When orthorhombic WB is calculated with DFT-r2SCAN, the bulk modulus is 361 GPa. Experiment gives WB (I41/amd) a bulk modulus of 381 GPa (powder, radial X-ray diffraction in a diamond anvil cell to 36 GPa). When Ir4Rh2Cr in P-31m, no. 162 is calculated with DFT-r2SCAN, the bulk modulus is 301 GPa. We ran DFT-r2SCAN on Al2ZnGe3Te3 in C2/m, no. 12 and found that its bulk modulus is 26 GPa. When W5Mg3Na2N10 in R3m, no. 160 is calculated with DFT-r2SCAN, the bulk modulus is 226 GPa. When Sn2Rh3B in P6/mmm, no. 191 is calculated with DFT-PBEsol, the bulk modulus is 174 GPa. We ran DFT-r2SCAN on Ti12(PO4)N12 in I-43m and found that its bulk modulus is 218 GPa. We ran DFT-r2SCAN on Mo3Pb2O8 in R3m, no. 160 and found that its bulk modulus is 47 GPa. When W3V5O20 in P1, no. 1 is calculated with r2SCAN+U, the bulk modulus is 121 GPa. We ran r2SCAN+rVV10 on Sn4AgCs3 in P-4m2, no. 115 and found that its bulk modulus is 15 GPa. When SrCaS2 in R-3m is calculated with DFT-r2SCAN, the bulk modulus is 57 GPa. When MnNdGe in P4/nmm, no. 129 is calculated with DFT-r2SCAN, the bulk modulus is 76 GPa. We ran r2SCAN+rVV10 on TlHo2As3O12 in C2/c, no. 15 and found that its bulk modulus is 164 GPa. When TiCd2Te4 in I-4, no. 82 is calculated with r2SCAN+rVV10, the bulk modulus is 27 GPa. We ran DFT-r2SCAN on hexagonal ZnRbF3 in P6_3/mmc, no. 194 and found that its bulk modulus is 68 GPa. When Eu2Te4O11 in C2/c, no. 15 is calculated with DFT-r2SCAN, the bulk modulus is 53 GPa. When Ruddlesden-Popper CoSr2O4 is calculated with DFT-r2SCAN, the bulk modulus is 130 GPa. We ran DFT-r2SCAN on Y2Gd5CaN8 in I4/mmm, no. 139 and found that its bulk modulus is 153 GPa. When Cs2Te in Pnma is calculated with r2SCAN+rVV10, the bulk modulus is 9 GPa. When Ga15Si2N15 in R3m, no. 160 is calculated with DFT-r2SCAN, the bulk modulus is 180 GPa. When Rh2Tm3Ge2 in Pbcm, no. 57 is calculated with DFT-r2SCAN, the bulk modulus is 110 GPa. When GaKPo2 in I4/mcm, no. 140 is calculated with DFT-r2SCAN, the bulk modulus is 19 GPa. We ran DFT-r2SCAN on B6AsP5 in P31m, no. 157 and found that its bulk modulus is 165 GPa. We ran DFT-r2SCAN on GaPd4Ni2Si5 in Pmc2_1, no. 26 and found that its bulk modulus is 165 GPa. We ran DFT-r2SCAN on PtSr2O4 in P-62m, no. 189 and found that its bulk modulus is 128 GPa. We ran DFT-r2SCAN on AlMn4B5 in Cmcm, no. 63 and found that its bulk modulus is 156 GPa. We ran DFT-r2SCAN on Nb12Li9K2RbO24 in P-31m, no. 162 and found that its bulk modulus is 162 GPa. We ran DFT-r2SCAN on Re2Ti3C4 in R-3m, no. 166 and found that its bulk modulus is 300 GPa. We ran DFT-r2SCAN on CuAu3 in I-43m and found that its bulk modulus is 152 GPa. When TiHf2Lu3C4 in P-3m1, no. 164 is calculated with DFT-r2SCAN, the bulk modulus is 123 GPa. We ran DFT-r2SCAN on LiBeAlSi3As6 in P21 and found that its bulk modulus is 71 GPa. We ran DFT-r2SCAN on Ti6ScNaN8 in Fm-3m, no. 225 and found that its bulk modulus is 259 GPa. We ran r2SCAN+rVV10 on NbLiSeS in P6_3mc, no. 186 and found that its bulk modulus is 79 GPa.